First-principles data

Formula & Symmetry & Theory & Remark & Result & measured \\
\hline
Cs3FeO4 & Imm2 & HSE06 & - & computed E$_g$^dir 2.31 eV & - \\
KMg(SO$_4$)$_2$ & P$\bar{1}$, triclinic & HSE06 & - & computed E$_g$^dir 0.87 eV & - \\
Pr$_2$(I$_2$O$_6$)(IO$_3$)$_4$ & P2$_1$/c, monoclinic & HSE06 & 4f levels left out & computed E$_g$^dir 4.92 eV; computed energy gap including spin-orbit interaction 4.83 eV; computed lowest direct energy gap with spin–orbit effects 4.83 eV & - \\
Mg3Ti2O7 & Cmc21 & HSE06 & - & computed E$_g$^dir 4.56 eV; computed energy gap including spin-orbit interaction 4.55 eV & - \\
NbTe3O9 & Cc & HSE06 & - & computed E$_g$^dir 1.43 eV; computed energy gap including spin-orbit interaction 1.43 eV & - \\
Cs$_3$Co$_2$F$_9$ & C2/c, monoclinic & HSE06 & - & computed E$_g$^dir 3.96 eV & - \\
GaHPo & Cm, monoclinic & HSE06 & - & computed E$_g$^dir 1.65 eV; computed energy gap including spin-orbit interaction 0.77 eV; computed lowest direct energy gap with spin–orbit effects 0.94 eV & - \\
β-Ca(BH$_4$)$_2$ & P4$_2$/m, tetragonal & HSE06 & - & computed E$_g$^dir 6.75 eV; computed energy gap including spin-orbit interaction 6.57 eV & - \\
Rb$_2$U$_2$NpS$_6$ & C2/m, monoclinic & HSE06 & - & computed E$_g$^dir 0.55 eV & - \\
GdYbAgS3 & C2/m & HSE06 & - & computed E$_g$^dir 0.76 eV & - \\
Mn$_4$Ta$_2$O$_9$ & Cc, monoclinic & HSE06 & - & computed E$_g$^dir 4.07 eV; computed energy gap including spin-orbit interaction 3.92 eV & Mn4Ta2O9 (P-3c1): band gap 3.5 eV (powder, UV-vis diffuse reflectance) \\
MnGa$_2$Br$_8$ & C2/m, monoclinic & HSE06 & - & computed E$_g$^dir 3.97 eV & - \\
Rb$_2$U$_2$O$_7$ & P2$_1$/c, monoclinic & HSE06 & - & computed E$_g$^dir 3.64 eV; computed energy gap including spin-orbit interaction 3.14 eV; computed lowest direct energy gap with spin–orbit effects 3.14 eV & - \\
RbSbSeS & P$\bar{1}$, triclinic & HSE06 & - & computed E$_g$^dir 2.33 eV; computed energy gap including spin-orbit interaction 2.19 eV; computed lowest direct energy gap with spin–orbit effects 2.26 eV & - \\
ordered inverse spinel MgIn$_2$O$_4$ & P4$_1$22, tetragonal & GW (G0W0@r2SCAN) & - & computed E$_g$^dir 3.63 eV; quasiparticle weight at the valence band maximum 0.76; QP renormalization factor Z$_{CBM}$ 0.83; computed energy gap including spin-orbit interaction 3.60 eV; computed lowest direct energy gap with spin–orbit effects 3.63 eV & - \\
Na$_2$YWO$_4$(PO$_4$) & Ibca, orthorhombic & HSE06 & - & computed E$_g$^dir 6.48 eV; computed energy gap including spin-orbit interaction 6.45 eV; computed lowest direct energy gap with spin–orbit effects 6.47 eV & - \\